Simulation summary

With r²SCAN, we obtain for MgTi2Rh (P4/nmm) a density of 5.37 g/cm³, an energy above competing phases of 105 meV/atom, a cohesive energy of 4.53 eV/atom and a states at Fermi level of 0.42 per eV per atom. With VASP (PBE, initial state), we obtain for the Si–NH–Si dimer capped with H (left) and Cl (right) at +1 percent applied strain a Si 2p shift of the right atom of 0.91 eV. With r2SCAN+rVV10, we obtain for EuScBi (I4/mmm) a magnetic moment of 2.69 μB/atom. With r²SCAN, we obtain for the (001) face of BiTh2N2 (I4/mmm) a surface energy of 1.16 J/m2. Calculations on the (101) face of beta-BaZn2As2 with r2SCAN+rVV10 yield a surface energy of 0.79 J/m2. With r²SCAN, we obtain for ZnCo2Al2O7 (R3m) a formation energy of -2.13 eV/atom. With r²SCAN, we obtain for CeNi2Si2 (I4/mmm) a volume of 15.4 Å³/atom. In the lab, CeNi2Si2 (I4/mmm) shows a volume of 15.49 Å³/atom (diffraction). With our DFT code (PBEsol), we obtain for SiO2: α-quartz with 1 O and 3 H added, and 1 Si removed, structure 2f2532 an energy from the start of -0.11 eV. Calculations on a crystal of GaAs with beryllium doping of 10^19.49 per cm³, thermally annealed at 475 °C following 1000 °C growth at anion share 0.5 under hydrogen at 10^−1 bar with our DFT code (r2SCAN) yield a log10 of the holes per cm³ of 19.49, a log10 of the compensating charge per cm³ of 14.17, a log10 of the solubility per cm³ of 20.77 and a supersaturation of -0.769 eV. With r²SCAN, we obtain for KCu4Sn2 (R-3m) a volume of 20.8 Å³/atom. With r²SCAN, we obtain for Ba2YAsO6 (Fm-3m) a formation energy of -2.84 eV/atom. Calculations on Ag2HfBr6 (R-3) with HSE06 yield a theoretical least direct gap of 3.49 eV. With RPBE, we obtain for the (100) face of PtPb2 (I4/mcm) an adsorption energy of H by RPBE of 0.09 eV. With PBE, we obtain for the (110) face of Th2S3 (Pnma) a work function of 3.86 eV. Calculations on GaAs, doped with 10^18.5 cm⁻³ Zn, grown at 800 °C with anion share 0 with VASP (PBEsol) (remark: in holes, at the solubility limit) yield a log10 of the doping limit per cm³ of 20.08. With our DFT code (PBE-D4), we obtain for +0.5%-strained InY[Ir(CN)6]2 a stiffness under even strain of 32.8 GPa, a binding of H2O of 35.6 kJ/mol and a density of 2.34 g/cm³. Calculations on DyHfGa6 (Fm-3m) with BEEF-vdW yield a density of 8.45 g/cm³ and a states at Fermi level of 0.29 per eV per atom. Calculations on Ga3InSb4 at −1.2% strain with PBEsol yield an energy above the binaries of 13.3 meV per atom. With r²SCAN, we obtain for Rb2PdH6 (Fm-3m) a density of 3.04 g/cm³, an energy above competing phases of -18 meV/atom and a cohesive energy of 2.46 eV/atom. With r²SCAN, we obtain for Y2Co2Ga (Immm) (no spin) a density of 6.70 g/cm³, a cohesive energy of 4.37 eV/atom and a states at Fermi level of 0.897 per eV per atom. Calculations on LiBaF3 (Pm-3m) with r2SCAN+rVV10 yield a magnetic moment of 0.00 μB/atom. With r2SCAN+rVV10, we obtain for LiLa2Os (Fm-3m) a volume of 23.6 Å³/atom. With r²SCAN, we obtain for chrysoberyl (BeAl2O4) a density of 3.71 g/cm³, an energy above competing phases of -17 meV/atom and a cohesive energy of 6.42 eV/atom. Measurements on it find a density of 3.65 g/cm³ (orthorhombic, 298 K). Calculations on the 4H polytype of SiC containing 10^20.2 Al dopant atoms/cm³ after 2000 °C growth in a 10^−1 bar hydrogen ambient with anion share 1 followed by annealing at 1200 °C with HSE06 defect energies in mass action (remark: hydrogen from H2 or its compound with the anion, whichever gives it the lower chemical potential) yield a log10 of the holes per cm³ of 19.21, a log10 of the compensating charge per cm³ of 17.4, a log10 of the solubility per cm³ of 20.08 and a supersaturation of 0.103 eV. With r2SCAN+U, we obtain for CrVO5 (Pmn2_1) (remark: the magnetic order is undecided) a magnetic moment of 0.14 μB/atom. With PBE-D3(BJ), we obtain for AlPO4 (AFI) at T = 370 K and p = 3 bar an energy above the quartz form of 9.24 kJ/mol per T. With VASP (PBEsol), we obtain for a diamond (C) crystal grown at a temperature of 1700 °C with 10^20.1 boron atoms per cubic centimeter a log10 of the holes per cm³ of 19.77 and a supersaturation of -0.200 eV. Calculations on Pb2LaF7 (I4) (element: F, temperature: 800, vacancies: 0) with PET-MAD corrected by r2SCAN, by classical dynamics (remark: an upper limit) yield a log10 of F's tracer diffusion coefficient (or its upper limit) at 800 K in the perfect crystal, in dynamics under a potential corrected by DFT of -6.11 cm²/s and a log ionic conductivity of F (or its upper limit) at 800 K in the perfect crystal of -0.80 log₁₀ of S/cm. With r²SCAN, we obtain for Ba3SnH5 (R-3m) a magnetic moment of 0.00 μB/atom. Calculations on AlGa3N4 (wurtzite, doping 2.4E+16 cm⁻³, layer thickness 20 µm) with VASP (PBE) yield a breakdown voltage of 889 V, a peak field at breakdown of 2.94 MV/cm, a log10 of the tunnelling current at breakdown of -2.06 A/cm² and a holes' ionisation threshold of 3.58 eV. With our DFT code and PySCF (periodic CASCI), we obtain for K2NaGaF6:Cr³⁺ under a pressure of 3 GPa a ²E level of 1.956 eV, a ⁴T2 absorption of 1.925 eV, a Stokes shift of ⁴T2 of 0.365 eV and an emission energy of 1.560 eV. Calculations on 10^17.9 cm⁻³ Li-doped CuI from growth at 280 °C and anion share 0.8 with VASP (PBEsol with hybrid band edges) yield a log10 of the holes per cm³ of 19.00, an acceptor level of 0.150 eV and a log10 of the compensating charge per cm³ of 17.39.